DFT results

DFT (PBEsol) run on TiNbSi2 [Immm] (remark: doubtful: it includes the strain energy of another functional's geometry) finished: ΔHf = -0.5 eV per atom
DFT (PBEsol) run on Li3Ag3Sn2 [Pmmm, no. 47] finished: ΔHf = -0.3 eV per atom
revPBE run on ZrTi3O8 [C2/m, no. 12] (remark: doubtful: it includes the strain energy of another functional's geometry) finished: ΔHf = -2.9 eV per atom
DFT (PBEsol) run on SnPbSi2Ge4 [I-4, no. 82] (remark: doubtful: it includes the strain energy of another functional's geometry) finished: ΔHf = 0.1 eV per atom
DFT (PBE) run on LuTaO4 [I41/amd, no. 141] finished: ΔHf = -3.2 eV per atom
DFT (r2SCAN) run on Nb4CrN5 [I4/mmm, no. 139] (remark: not the ground state; doubtful: it includes the strain energy of another functional's geometry) finished: ΔHf = -1.1 eV per atom
DFT (PBEsol) run on Si3GeO8 [C2] finished: ΔHf = -2.5 eV per atom
DFT (LDA) run on CuPt-ordered Ga2AsSb [R3m, no. 160] (remark: doubtful: it includes the strain energy of another functional's geometry) finished: ΔHf = -0.2 eV per atom
SevenNet-l3i5 (machine-learned potential) run on Mg3Al2Si3N8 [Pm] finished: ΔHf = -1.1 eV per atom
DFT (LDA) run on ZrTiSi2 [Pmc21] (remark: doubtful: it includes the strain energy of another functional's geometry) finished: ΔHf = -0.9 eV per atom
DFT (PBEsol) run on Y2AlGa3N6 [P1, no. 1] finished: ΔHf = -1.1 eV per atom
DFT (PBEsol) run on MnP-type NiSi [Pnma, no. 62] (remark: doubtful: it includes the strain energy of another functional's geometry) finished: ΔHf = -0.6 eV per atom; vs experiment: formation enthalpy -86.3 kJ/mol, or -0.447 eV/atom
rev-vdW-DF2 run on TiSnSe2Te2 [Pm, no. 6] finished: ΔHf = -0.5 eV per atom
DFT (r2SCAN) run on Mn3CuAs2 [P4mm, no. 99] (remark: doubtful: it includes the strain energy of another functional's geometry) finished: ΔHf = -0.2 eV per atom
DFT (PBEsol) run on YPtGa3 [I-4m2, no. 119] finished: ΔHf = -0.7 eV per atom
DFT (PBEsol) run on FeW3Co2Ni2 [Cmm2, no. 35] finished: ΔHf = 0.0 eV per atom